According to DFT-r2SCAN, CaFe2Si2 (I4/mmm) (-2% uniaxial strain along [001]) (remark: doubtful) has an average volume per atom of 15.5 Å³/atom.

At the MACE-MPA-0 (machine-learned potential) level, GaNb6Pd (R-3) shows an average volume per atom of 17.5 Å³/atom.

At the LAK level, potassium metaniobate (Pm-3m) (at 16 GPa) shows an average volume per atom of 12.4 Å³/atom. As measured, KNbO3 (P4mm) at ambient pressure has a volume of 12.98 Å³/atom (diffraction).

According to DFT-PBEsol, As3GaIn3P (P4/mmm) (-2.4% biaxial strain in the (001) plane) has an average volume per atom of 20.4 Å³/atom.